{"compound": "Ta4HgC2PS2", "space_group": "P-6m2", "method": "r²SCAN", "density [g/cm³]": 10.25, "formation energy with respect to competing phases [meV per atom]": 12, "energy of cohesion [eV/atom]": 6.55, "density of states at the Fermi level [per eV per atom]": 0.29}
{"compound": "Hf₂Os₃Ga₂", "space_group": "I4/mmm", "method": "r²SCAN", "theoretical bandgap energy [eV]": 0.00}
{"compound": "Nb₅C₄", "space_group": "I4/m", "method": "r²SCAN", "density [g/cm³]": 7.66, "formation energy with respect to competing phases [meV per atom]": 27, "energy of cohesion [eV/atom]": 7.62, "density of states at the Fermi level [per eV per atom]": 0.36}
{"compound": "MnTi₃O₆", "space_group": "I4₁/amd", "method": "r²SCAN", "K0 [GPa]": 146}
{"compound": "TiV₂Tc₂Ru", "space_group": "Cmmm", "method": "r2SCAN with the RPA's correction", "RPA-corrected average energy of a set of vacancies [eV]": 3.15}
{"compound": "Nb6SiSb", "space_group": "Pm-3", "method": "r²SCAN", "total magnetic moment per atom [μ_B/atom]": 0.00}
{"compound": "RbHf4Ta2N9", "space_group": "P-1", "method": "r²SCAN", "modulus of elasticity in shear [GPa]": 39, "Young's modulus [GPa]": 100}
{"compound": "CoHPO₃·H₂O", "space_group": "P1", "measured": "CoPH3O4 (Pca21): volume 10.02 Å³/atom (diffraction)", "method": "r2SCAN+U+rVV10", "mean atomic volume [Å³ per atom]": 11.6}
{"compound": "MgTi₆Ru₇", "space_group": "R3̄", "system": "(011̄2) surface", "method": "r²SCAN", "surface energy per unit area [J m⁻²]": 2.90}
{"compound": "Sr₈SiTe₅Br₂", "space_group": "I4/mmm", "method": "HSE06", "theoretical Eg^SOC [eV]": 0.50}
{"compound": "Ag2Cu2MgCdSi2Te8", "space_group": "P1", "method": "HSE06", "theoretical min. direct gap [eV]": 1.71}
{"compound": "AgInGeS₄", "space_group": "Pna2₁", "method": "r²SCAN", "K0 [GPa]": 36}
{"compound": "NiTi₇O₁₆", "space_group": "P1̄", "method": "r²SCAN", "mean atomic volume [Å³ per atom]": 10.0}
{"compound": "carbon subsulfide", "space_group": "Cmce", "system": "H at an interstitial site (Hᵢ)", "method": "the study of a defect (r2SCAN+rVV10, against HSE06's band edges)", "defect formation energy (DFE) with EF at the center of the band gap, under defect-favoring growth conditions [eV]": 1.56}
{"compound": "copper(I) perrhenate", "space_group": "P2₁/c", "system": "(001) surface", "method": "r2SCAN+U", "valence band maximum below the vacuum level [eV]": 5.84}
{"compound": "Bi₂Zr₆O₁₅", "space_group": "P1̄", "method": "PBEsol", "density [g/cm³]": 6.77, "formation energy with respect to competing phases [meV per atom]": 26}
{"compound": "Cs6ZnAs2Te", "space_group": "R-3m", "system": "(0001) surface", "method": "band alignment in G0W0 (on r2SCAN's bands)", "IP (G0W0) [eV]": 3.05, "G0W0 electron affinity of the most stable surface [eV]": 0.99}
{"compound": "Ni₂Ir₅Au₂", "space_group": "P3̄m1", "method": "r²SCAN", "mean atomic volume [Å³ per atom]": 14.2}
{"compound": "Ba₃Sr₂Sn₄O₁₃", "space_group": "Cmcm", "method": "r2SCAN+rVV10", "mean atomic volume [Å³ per atom]": 14.2}
{"compound": "Cr₈PaTiSn₇As₇O₄₈", "space_group": "C2", "method": "r2SCAN+U", "remark": "the magnetic order is undecided", "energy by which FM order is favored over the best competing order [meV per magnetic atom]": -2}
{"compound": "ordered BeTe₀.₅Se₀.₅", "space_group": "Pmc2₁", "method": "r2SCAN+rVV10", "modulus of elasticity in shear [GPa]": 48, "Young's modulus [GPa]": 118}
{"compound": "BaLaZr₂AsO₅", "space_group": "P4/nmm", "system": "(111) surface", "method": "r²SCAN", "surface energy per unit area [J m⁻²]": 1.20}
{"compound": "Hf2TiMo3C6", "space_group": "P63/mcm", "system": "(11-21) surface", "method": "r²SCAN", "surface energy per unit area [J m⁻²]": 2.95}
{"compound": "BaSrCeO4", "space_group": "Pnma", "system": "ion: Cu, by: interstitial, directions: 1", "method": "a search for hops corrected in HSE06 (with a learned potential, which alone relaxed some or all structures)", "copper interstitial migration energy along the most favorable pathway (HSE06) [eV]": 0.88}